Simulation summary

Crystal & Symmetry & System & Method & Remark & Highest zone-center phonon [cm⁻¹] & observed \\
\hline
MoV3C4 & Pmm2, no. 25 & - & GFN1-xTB (tight binding) & without LO-TO splitting & 628 & - \\
MgCdGe2As4 & I-4 & - & DFT-PBEsol & without LO-TO splitting & 290 & - \\
RbPbI3 & I4/mcm & - & PET-OMat-S (machine-learned potential) & without LO-TO splitting & 110 & - \\
BaCu3O4 & Cmmm, no. 65 & +1.5% strain applied along the [001] axis & DFT-PBEsol & without LO-TO splitting & 551 & - \\
ordered ZnGePSb0.5As0.5 & P1, no. 1 & (001) biaxial strain, ε = +1.6% & MACE-MPA-0+D3(BJ) (machine-learned potential) & without LO-TO splitting & 347 & - \\
MgPbSnSe3 & P3m1, no. 156 & - & PET-MAD-S 1.6 (machine-learned potential) & without LO-TO splitting & 235 & - \\
Ba3Sc4O9 & R-3 & +1.5% biaxial strain in the (11-20) plane & DFT (r2SCAN) & without LO-TO splitting & 703 & - \\
GaBAs2 & P-4m2, no. 115 & at 6 gigapascals & DFT (r2SCAN) & without LO-TO splitting & 646 & - \\
diyttrium carbide electride & - & +1.6% biaxial strain in (0001), no Poisson relaxation & BEEF-vdW & without LO-TO splitting & 359 & - \\
In3GaP3As & Pm & -2.25% biaxial strain in the (001) plane & PET-OMAD-S+D3(BJ) (machine-learned potential) & without LO-TO splitting & 366 & - \\
delafossite PdCoO2 & - & - & PET-OMat-S (machine-learned potential) & without LO-TO splitting & 681 & highest zone-centre phonon = 730 cm⁻¹ (delafossite, single crystal) \\
LaRhH6 & R-3m, no. 166 & - & hybrid DFT (HSE06) & without LO-TO splitting & 2024 & - \\
β-CoGa & - & +2.25% [001]/[110] shear strain & AM05 & without LO-TO splitting & 264 & - \\
Y2La4Pd3Pt3 & I4/mmm, no. 139 & - & PET-MAD-S 1.6 (machine-learned potential) & without LO-TO splitting & 160 & - \\
ScAgZrS4 & Imma, no. 74 & - & DFT-PBEsol & without LO-TO splitting & 367 & - \\
LaNbO4 (lanthanum niobate) & Cmc21, no. 36 & - & DFT (r2SCAN) & without LO-TO splitting & 804 & LaNbO4 (C2/c): highest zone-centre phonon = 803 cm⁻¹ (at room temperature, by Raman spectroscopy, on a polycrystal) \\
ordered Na0.75Li0.25HS & P1, no. 1 & - & DFT-PBEsol & without LO-TO splitting & 2561 & - \\
LiH2N & P-421m & - & rVV10 & without LO-TO splitting & 3306 & LiH2N (tetragonal lithium amide, I-4): highest zone-centre phonon = 3324 cm⁻¹ (powder, Raman microscopy) \\
BaRhCl6 & R-3m, no. 166 & - & DFT (r2SCAN) & without LO-TO splitting & 341 & - \\
MnCo5As & P4/mmm & - & MACE-MPA-0 (machine-learned potential) & without LO-TO splitting & 256 & - \\
AgNO3 (silver nitrate) & R-3c, no. 167 & - & HSEsol & without LO-TO splitting & 1425 & - \\
RbTl2NbSe4 & I-42m, no. 121 & - & DFT-PBEsol & without LO-TO splitting & 313 & - \\
hcp Pd & P63/mmc & - & PET-OMAD-S (machine-learned potential) & without LO-TO splitting & 225 & - \\
Zr2Ir & I4/mcm, no. 140 & - & DFT (r2SCAN) & without LO-TO splitting & 202 & - \\
PdAgZnIn & F-43m & - & DFT-PBEsol & without LO-TO splitting & 160 & - \\
Sr2Bi2O7 & Imma & - & MACE-MPA-0 (machine-learned potential) & without LO-TO splitting & 638 & - \\
CmPd2 & Fd-3m, no. 227 & - & DFT-PBEsol & not the ground state; without LO-TO splitting & 269 & - \\
AsGaO2S & P4mm & - & vdW-DF2 & without LO-TO splitting & 519 & - \\
Fr2ZnF5 & P4/mmm, no. 123 & [110] axis strained by +2%, remaining dimensions unchanged & PET-MAD-S 1.6 (machine-learned potential) & without LO-TO splitting & 370 & - \\
SrNiAuCd & R3m & +1.5% biaxial strain in the (11-20) plane & DFT-PBEsol & without LO-TO splitting & 201 & - \\
CaZr2Ir2 & I4/mmm, no. 139 & +3% biaxial strain in (001), no Poisson relaxation & hybrid DFT (HSE06) & without LO-TO splitting & 224 & - \\
Zr2PdCu & P4/mmm, no. 123 & - & MACE-MPA-0 (machine-learned potential) & without LO-TO splitting & 168 & - \\